First-principles data

| crystal | symmetry | system | theory | atomic volume [Å³/atom] | measured |
|---|---|---|---|---|---|
| C2Co3Fe3Pb2 | Pmmm, #47 | (100)-plane biaxial strain: +0.5% | GGA-PBEsol | 12 | - |
| rock salt BrRb | Fm-3m, #225 | - | GGA-PBE | 43 | volume = 40.65 Å³/atom (diffraction) |
| InPb4Te5 | I4/mmm, #139 | under uniaxial strain of -1% in the [100] direction | r2SCAN meta-GGA | 34 | - |
| Cu2NPPb | P4/mmm, #123 | - | GGA-PBE | 16 | - |
| PbTiS3 | Amm2 | - | DFT-LDA | 21 | - |
| Ge3C | P3m1 | - | GGA-PBE | 18 | - |
| PtAl2 | I4/mmm | -1% biaxial strain in the (001) plane | PET-OMat-S (machine-learned potential) | 15 | unstrained PtAl2 (Fm-3m): volume = 17.20 Å³/atom (diffraction) |
| Ni3PtSi4 | Cmc2_1, #36 | under uniaxial strain of +1.6% in the [010] direction | WC | 13 | - |
| GePt3Si3Ti | Pm, #6 | under uniaxial strain of +2% in the [010] direction | PET-MAD-S 1.6 (machine-learned potential) | 16 | - |
| Ba2ZrTiO6 | Fm-3m | - | LAK | 14 | - |
| CsCaBr3 | P63/mmc | - | LAK | 37 | - |
| Al2CoNi | P4/mmm, #123 | at p = 3 GPa | EAM (force field) | 11 | - |
| HfO4Sn | Cmmm, #65 | - | MACE-MPA-0 (machine-learned potential) | 13 | - |
| As2In3P | P3m1, #156 | P3m1 configuration, 17% heteroatomic pairs | GFN1-xTB (tight binding) | 28 | - |
| CaZn3O4 | R3m | - | r2SCAN meta-GGA | 13 | - |
| NiPtTe2 | R3m, #160 | (0001)-plane biaxial strain: -0.5% | PBE+D3(BJ) | 21 | - |